DFT-PBEsol predicts that TiWPtCu (space group Pm, monoclinic) has a theoretical Eg of 0.0 eV.
DFT-PBEsol predicts that CdSc2SnO6 (space group R3, rhombohedral) (uniaxial strain ε = +1% along [0001]) has a theoretical Eg of 2.6 eV.
rSCAN predicts that Sn4Ge5Si5 (space group R3m, rhombohedral) (-2% equibiaxial strain in (0001)) has a theoretical Eg of 0.0 eV.
hybrid DFT (HSE06) gives Sc3Ga2Al3P8 (space group Cmm2, orthorhombic) a theoretical Eg of 1.7 eV.
B1WC predicts that TeAsBr (space group C2/m) (on the lattice of TeAsI) has a theoretical Eg of 1.1 eV.
r²SCANh predicts that Ag2CdS2 (space group P21/c) has a theoretical Eg of 1.2 eV.
HSE06+D3(BJ) predicts that C4Cl3CoO4Ge (space group R3, rhombohedral) (fixed C4Cl3CoO4Si cell) has a theoretical Eg of 4.6 eV.
r²SCAN-L predicts that tetragonal tungsten trioxide (space group P4/ncc, tetragonal) has a theoretical Eg of 1.2 eV. In experiments on WO3 (P21/c), the band gap is 2.6 eV.
vdW-DF3-opt1 predicts that C10H6N4O4 (space group Fmmm, orthorhombic) (at a pressure of 1.5 GPa) has a theoretical Eg of 1.7 eV.
DFT (r2SCAN) gives Mn2HgS2Te (space group Imm2, orthorhombic) (remark: not the ground state) a theoretical Eg of 0.4 eV.
SOGGA gives NbGe2 (niobium digermanide) (space group Pnma, orthorhombic) a theoretical Eg of 0.0 eV. When NbGe2 (P6222) is measured, the band gap is 0 eV (a metal, no gap).
hybrid DFT (HSE06) gives rock-salt mercuric oxide (at a pressure of 8 GPa) a theoretical Eg of 0.0 eV. Measurements on HgO (Pnma) at ambient pressure find a band gap of 1.9 eV (powder).